ZrHf2SiO8 [P2, no. 3], in the Hf2ZrTiO8 lattice; GGA-PBE; effective mass of electrons 1.07 m_0
matlockite-type BaFI; r²SCAN; calculated density 5.364 g/cc; average nearest-neighbor distance ⟨dNN⟩ 2.997 angstrom; cell parameter a 4.671 angstrom; mean bond length between the I site and its 9 nearest neighbours 3.647 angstrom [experimental value: a = 4.66 Å (PbFCl type); BaFI (P4/nmm): density = 5.45 g/cm³ (Eu-doped)]
AuPd [R-3m, no. 166], +3.6% biaxial strain in (10-10), no Poisson relaxation; revPBE; mean Fermi speed 5.029 10⁵ m/s
ordered In0.5Al0.5N [Cm, no. 8], under biaxial strain of -1.2% in the (100) plane; r²SCAN; strain energy Es 4.257 meV/atom; mean in-plane stress σ∥ (positive = tensile) -4.289 GPa
Al2EuSi2 [P-3m1, no. 164], +1% [0001] uniaxial strain; r²SCAN; magnetization M 1.38 Bohr magnetons per atom [experimental value: unstrained Al2EuSi2 (P-3m1): saturation moment per atom = 1.4 μB (single crystal, in a saturating field, 2 K, SQUID magnetisation)]
RuW2NbO8 [Cmmm], +4.5% uniaxial strain along [001], other dimensions held; LAK (remark: doubtful); D(E) averaged from about 0.4 eV below to about 0.4 eV above EF 0.342 states/eV per atom
Hf3Si3N8 [R3, no. 146], +2.25% [0001] uniaxial strain; PET-MAD-S 1.6+D3(BJ) (machine-learned potential); V/N 11.6 A^3/atom
trigonal GST, +1% [1-100] uniaxial strain; rev-vdW-DF2; strain energy Es 0.574 meV/atom; tension-positive uniaxial stress 0.625 GPa